Simulation summary

- CaTe₂O₅ (P2₁/c): revPBE+D3 static dielectric constant κ 14.0 [measured: CaTe2O5 (phase not stated): static permittivity = 19.3 (ceramic, at 10 GHz)]
- Tl4PbTe3 (I4/mcm): BEEF-vdW lattice parameter a 9.131 Å, unit cell dimension c 13.691 Å [measured: a = 8.841 Å (tetragonal)]
- Heusler-type Mn₃Si: revPBE+D3 formation enthalpy -0.46 eV per atom [measured: formation enthalpy = -25.6 kcal/mol, or -0.278 eV/atom (298 K)]
- B2 ScRu (Pm-3m): optB86b-vdW lattice parameter a 3.183 Å [measured: a = 3.203 Å (CsCl type)]
- RbCaF3 (Pm-3m): optB86b-vdW formation enthalpy -3.62 eV per atom
- zinc-blende BP (F-43m): BLYP (remark: of the electrons alone, at long wavelengths) n 2.97, refractive index anisotropy (Δn) 0.000 [measured: refractive index = 3.1 (zincblende, visible range)]
- CsSmCdSe₃ (Cmcm): vdW-DF2 cell volume per atom 35.4 A^3/atom [measured: volume = 31.66 Å³/atom (153 K, diffraction)]
- neodymium orthoferrite (NdFeO₃): revPBE lattice parameter a 5.740 Å, length of lattice vector b 7.855 Å, unit cell dimension c 5.495 Å [measured: a = 5.589, b = 7.762, c = 5.449 Å (293 K, diffraction, on the paper's own axes)]